Simulation summary

compound, symmetry, system, observed, method, remark, result
ordered Ba2.5Sr0.5OS2, "C2/m, no. 12", -, -, HSE06, -, avg. distance from Ba to its 6 NNs 3.028 Å; avg. distance from Sr to its 6 NNs 3.034 Å
TiGe, P213, -, -, r2SCAN, -, min. optical phonon freq. at Γ (imag. as negative) 54.19 1/cm
FeV, Pm-3m, -, volume 12.32 Å³/atom (diffraction), r2SCAN, doubtful, volume per atom 13 Å3/atom
K2CdPbO4, "P2/m, no. 10", -, -, PBEsol, -, hole effective mass mh* harmonically averaged over directions 1.331 m₀; G_VRH 39.90 GPa; E_Hill 102.9 GPa; Hill-averaged Poisson ratio 0.290; polycrystalline P-wave velocity 4.633 km/s
Pb2HgSn3Se6, "C2/m, no. 12", -, -, MN15-L, doubtful: the gap is so narrow that the bands may be inverted, hole effective mass mh* harmonically averaged over directions 0.373 m₀
ordered Sr0.5Ca0.5Ag2, "Cm, no. 8", -, -, r2SCAN, -, ρ_calc 6.369 g/cm3; average nearest-neighbor distance 2.932 Å; avg. distance from Ca to its 16 NNs 3.507 Å; avg. distance from Sr to its 16 NNs 3.517 Å
PtS, P42/m, -4.5% uniaxial strain along [110], -, r2SCAN+rVV10, -, E_strain 17.31 meV per atom; uniaxial tensile stress (negative in compression) -7.084 GPa
RbMgTlF4, "I4mm, no. 107", "(001) biaxial strain, ε = +2.4%", -, PET-OMat-S (machine-learned potential), -, volume per atom 18 Å3/atom
Cs2MgH4, "I4/mmm, no. 139", -, -, r2SCAN, without LO-TO splitting, ω_max(Γ) 1051 1/cm
BaPdAsO6, "P312, no. 149", -, -, PBEsol, -, incompressibility 104 GPa
Zn2WMoN4, P-6m2, -, -, r2SCAN, -, CBM effective mass 0.50 m₀
ordered KNa0.5Li0.5ZnSe2, "C222, no. 21", -, -, evGW0@PBEsol, -, "calculated direct gap Eg,dir 2.873 eV"
Ag2ZnGa, "I-4m2, no. 119", -, -, HSE06, -, DOS within ~0.2 eV of EF 0.243 states/eV per atom; average Fermi velocity 10.22 10⁵ m/s
Rh2In2Sn, "P-3m1, no. 164", -, -, mBEEF, -, volume per atom 19 Å3/atom
Mg2NbRh4In, "P4/mmm, no. 123", -, -, LAK, "doubtful: the average over energy may be far from the value at the Fermi level itself, and can even change the other way", DOS within ~0.2 eV of EF 0.281 states/eV per atom
MgTiO3 (magnesium titanate), "Cmc2_1, no. 36", -, -, r2SCAN+D3(BJ), -, hole effective mass mh* harmonically averaged over directions 1.587 m₀